{"compound": "cubic LiHf2Rh", "space_group": "Fm-3m", "method": "GGA-PBEsol", "V/N [A^3/atom]": 16.9}
{"compound": "cubic LuAl", "space_group": "Pm-3m", "method": "r²SCAN", "V/N [A^3/atom]": 21.3}
{"compound": "trigonal Sc3MgO", "space_group": "P3m1", "method": "r²SCAN", "V/N [A^3/atom]": 18.9}
{"compound": "monoclinic Ge2Si2O7", "space_group": "C2", "method": "r²SCAN", "V/N [A^3/atom]": 10.7}
{"compound": "rhombohedral CaTi3N4", "space_group": "R-3m", "method": "r²SCAN", "V/N [A^3/atom]": 10.4}
{"compound": "tetragonal Hf8CoSi3", "space_group": "P422", "method": "r²SCAN", "V/N [A^3/atom]": 18.4}
{"compound": "triclinic Ca3MgHf3ZrO12", "space_group": "P1", "method": "r²SCAN", "V/N [A^3/atom]": 12.4}
{"compound": "cubic HfTi3Fe4Sb4", "space_group": "P-43m", "method": "r²SCAN", "V/N [A^3/atom]": 18.3}
{"compound": "orthorhombic CdIn3GeN5", "space_group": "C2221", "method": "r²SCAN", "V/N [A^3/atom]": 14.6}
{"compound": "cubic Hf6Al2O", "space_group": "Fm-3m", "method": "r²SCAN", "V/N [A^3/atom]": 18.4}
{"compound": "hexagonal ZrBeSi", "space_group": "P63/mmc", "method": "r²SCAN", "V/N [A^3/atom]": 14.5}
{"compound": "X2-yttrium oxyorthosilicate", "space_group": "C2/c", "experiment": "volume = 13.32 Å³/atom (diffraction)", "method": "r²SCAN", "V/N [A^3/atom]": 13.4}
{"compound": "orthorhombic Sc4Bi3Te", "space_group": "Cmmm", "method": "r2SCAN+rVV10", "V/N [A^3/atom]": 26.4}
{"compound": "CoSn-type NiIn", "method": "r²SCAN", "V/N [A^3/atom]": 17.0}
{"compound": "orthorhombic HoCoNi2B2", "space_group": "Cmmm", "method": "DFT-LDA", "V/N [A^3/atom]": 10.3}
{"compound": "tetragonal In3Zr4SnTe4", "space_group": "P-42m", "method": "r²SCAN", "V/N [A^3/atom]": 24.3}
{"compound": "cubic ZrTi3Fe4Sb4", "space_group": "P-43m", "method": "r²SCAN", "V/N [A^3/atom]": 18.4}
{"compound": "Ca4Au3Pb", "space_group": "P4/mmm", "method": "GGA-PBEsol", "V/N [A^3/atom]": 24.2}
{"compound": "tetragonal Pt5InTe2", "space_group": "I4/mmm", "method": "r²SCAN", "V/N [A^3/atom]": 20.9}
{"compound": "Hf2V2C3", "space_group": "R-3m", "method": "r²SCAN", "V/N [A^3/atom]": 11.9}
{"compound": "tetragonal ZnSbP", "space_group": "P41212", "method": "r²SCAN", "V/N [A^3/atom]": 24.9}
{"compound": "YBiHf2O8", "space_group": "P1", "method": "r²SCAN", "V/N [A^3/atom]": 12.3}
{"compound": "orthorhombic Nb2SiS", "space_group": "Pmm2", "method": "r²SCAN", "V/N [A^3/atom]": 16.3}
{"compound": "hexagonal Ta3CoB5", "space_group": "P-62m", "method": "r²SCAN", "V/N [A^3/atom]": 9.8}